We ran PBEsol on C14 HfAl₂ (+0.8% equibiaxial strain in (0001)) and found that its lattice constant a is 5.251 Å, its lattice constant c is 8.605 Å, its density is 7.516 g/cm³, its mean distance to the nearest neighbour is 2.745 Å, its shortest distance from Al to its first shell of neighbours is 2.557 Å and its longest distance from Al to its first shell of neighbours is 2.694 Å. As measured, unstrained HfAl2 (P63/mmc) has a = 5.241, c = 8.674 Å (powder X-ray diffraction) and a density of 7.532 g/cm³ (X-ray).
We ran PBE on YInN2 (P4/nmm) (on the lattice of ScInN2) and found that its elastic constant C33 is 437.2 GPa, its elastic constant C44 is 122.7 GPa, its Poisson's ratio (Hill average) is 0.274, its longitudinal speed of sound in a polycrystal is 7.541 km/s, its transverse speed of sound in a polycrystal is 4.211 km/s and its elastic Debye temperature is 604.5 K.